First-principles data

compound & symmetry & system & method & remark & result & expt. \\
\hline
TiWN3 & #129 & - & r²SCAN & - & magnetic moment per atom 0.00 μ_B/atom & - \\
CsCeSiSe4 & P212121 & - & r2SCAN+rVV10 & the magnetic order is undecided & maximum atomic magnetic moment μ_max 1.01 μ_B; volume magnetization μ0M 0.05 T; energy change from FM to the most stable non-FM ordering 0.0 meV per magnetic atom & - \\
Be2AsN3 & #36 & - & HSE & - & computed min. direct gap 5.46 eV & - \\
RaRhCuH6 & #160 & - & r²SCAN & - & theoretical density 6.26 g/cc; decomposition energy (negative if stable) 55 meV atom⁻¹; cohesive energy of the solid 3.06 eV/atom & - \\
Mg4ScPS4 & #87 & - & diffusion Monte Carlo on cohesion (with LDA's fixed nodes, against r2SCAN) & - & ΔE_coh (DMC − DFT) -0.10 eV/atom & - \\
Mg3NbO4 & I-43m & - & r²SCAN & - & theoretical density 4.85 g/cc; cohesive energy of the solid 5.50 eV/atom & - \\
Ti3Ru2Os2Sb2 & R-3m & - & r²SCAN & - & compression modulus 55 GPa & - \\
Ca4NiO5 & #59 & - & r2SCAN+U & - & atomic volume 12.7 Å³/atom & - \\
Mn2Sn2O5 & #2 & - & r2SCAN+U+rVV10 & - & formation energy -1.85 eV/atom & - \\
CaPb2Cd5O8 & #139 & start: HSE06 & G0W0 from HSE06 with spin-orbit coupling & - & G₀W₀ margin of the topological class 1.73 eV; E_inv (G0W0, negative for inverted bands) -1.81 eV; persistent inversion energy in the single-shot GW approximation -1.73 eV & - \\
Ac2CoN2 & #139 & double counting: following, bands: r2scan, kelvin: 600 & r2SCAN+DMFT at 600 K, paramagnetic & - & DMFT spectral gap in the paramagnetic state 0.0 eV; maximum persistent local magnetic moment along one axis in the paramagnetic state (DMFT) 1.06 μ_B; largest DMFT instantaneous local moment m_inst along the spin quantisation axis 1.61 μ_B & - \\
Cu3NbO4 & I-42m & - & r²SCAN & - & formation energy -1.35 eV/atom & - \\
MnRhCuAl2 & #107 & - & r²SCAN & - & atomic volume 13.4 Å³/atom & - \\
SmAlSF4 & #12 & - & r2SCAN+rVV10 & - & theoretical density 4.91 g/cc; decomposition energy (negative if stable) 71 meV atom⁻¹ & - \\
ZnGaN2 & #160 & - & r²SCAN & - & magnetic moment per atom 0.00 μ_B/atom & - \\
Li5NbO4 & P-1 & - & r²SCAN & - & theoretical density 3.34 g/cc; decomposition energy (negative if stable) 67 meV atom⁻¹; cohesive energy of the solid 4.73 eV/atom & - \\
Rb2SrMn4P4 & #139 & transition: Néel & HSE06 fit to orders, Monte Carlo & - & T_N from exchange constants fitted to HSE06 energies of spin configurations 566 K & - \\
CaCr2O4 & Pmma & - & r²SCAN & - & formation energy -2.71 eV/atom & CaCr2O4 (Pnma): formation enthalpy -1830 kJ/mol (298 K, thermochemical tables) \\
GaTe3Cl4 & #1 & - & HSE & - & computed bandgap 1.71 eV & - \\
WSi2O7 & #5 & - & r2SCAN+rVV10 & - & formation energy -2.75 eV/atom & - \\
MnScO3 & #9 & - & r2SCAN+U & - & magnetic moment per atom 0.80 μ_B/atom & - \\
Sr3YFeN4 & #11 & - & r²SCAN & - & maximum atomic magnetic moment μ_max 1.87 μ_B; energy change from FM to the most stable non-FM ordering -45 meV per magnetic atom & - \\
Zr3TaTc4C4 & Pma2 & (010) surface & GGA-PBEsol & - & workfunction 4.21 eV & - \\
Cr5Mn4FeH10(001) surface & #83 & - & r²SCAN & - & surface energy σ 1.46 J/m^2 & - \\
Zr2Re3Zn & #194 & - & r²SCAN & - & shear modulus 86 GPa & - \\
Ag4RuO5 & #2 & - & r²SCAN & - & atomic volume 15.1 Å³/atom & - \\
TiVN2 & #123 & - & r²SCAN & - & formation energy -1.62 eV/atom & - \\
chalcopyrite CuGaSe2 & I-42d & - & HSE & - & computed min. direct gap 1.35 eV; computed Eg (with SOC) 1.28 eV & band gap 1.6 eV, band gap 1.64 eV \\
AgF (silver fluoride) & #194 & - & r²SCAN & - & theoretical density 5.91 g/cc; cohesive energy of the solid 2.94 eV/atom & AgF (Fm-3m): density 7.076 g/cm³ (293 K), cohesive energy 571 kJ/mol (heats of formation) \\
MgTi3O4 & #2 & - & r2SCAN+U & - & computed bandgap 0.36 eV & - \\
GeW2O7 & #5 & - & r2SCAN+U+rVV10 & - & theoretical density 8.34 g/cc; decomposition energy (negative if stable) 54 meV atom⁻¹ & - \\
Mg2ZrSe4(201) surface & #65 & - & r2SCAN+rVV10 & - & surface energy σ 0.52 J/m^2 & - \\